When $\mathrm{Pb_{In}}$ in rhombohedral In$_2$O$_3$ (1-in-12 replacement) is calculated with GGA-PBEsol, the a-axis lattice constant is 5.555 Å, the c-axis length is 14.62 Å, the average bond length at the dopant site (6 nearest neighbors) is 2.295 Å and the relative change in volume per atom is 1.859 %. When Au$_2$S [Pn$\bar{3}$m] is calculated with GGA-PBE, the a-axis lattice constant is 5.325 Å. Experimentally, it has a = 5.021 Å (diffraction). When Hf$_4$CN$_3$ [Cmmm] is calculated with GGA-PBE, the a-axis lattice constant is 6.473 Å, the unit-cell edge length b is 9.150 Å and the c-axis length is 3.236 Å. We ran GGA-PBEsol on Co [Fm-3m] and found that its a-axis lattice constant is 3.477 Å, its mean distance to the closest neighbouring atom is 2.459 Å and its mean Co–neighbor distance (12 nearest neighbors) is 2.459 Å. When it is measured, a = 3.544 Å (γ (β), face-centered cubic). We ran GGA-PBEsol on $\mathrm{Hf_{Zr}}$ in a sheet of TiZrNTe$_2$ (1-in-7 replacement) and found that its a-axis lattice constant is 3.361 Å, its height difference Δz between the highest and lowest atoms is 6.363 Å, its average bond length at the dopant site (3 nearest neighbors) is 2.235 Å and its relative variation of the area per atom is -0.016 %. When $\mathrm{Sb_{Ge}}$ in WMoGe$_2$Si$_2$ [Cmmm] (1-in-12 replacement) is calculated with r²SCAN, the a-axis lattice constant is 4.649 Å, the unit-cell edge length b is 8.042 Å, the c-axis length is 4.635 Å, the average bond length at the dopant site (10 nearest neighbors) is 2.736 Å and the relative change in volume per atom is 1.516 %. When $\mathrm{Au_{Mg}}$ in ordered Mg$_{0.25}$Cd$_{0.75}$S [R3m] (1-in-4 replacement) is calculated with GGA-PBEsol, the a-axis lattice constant is 4.099 Å, the c-axis length is 39.94 Å, the average bond length at the dopant site (4 nearest neighbors) is 2.473 Å and the relative change in volume per atom is -0.208 %. We ran PBE+D3(BJ) on Bi substituting for Se (next to 3 Mo) in TaMoSe4 [P-6m2] (1 in 16) and found that its a-axis lattice constant is 3.363 Å, its c-axis length is 12.68 Å, its average bond length at the dopant site (3 nearest neighbors) is 2.869 Å and its relative change in volume per atom is 0.937 %.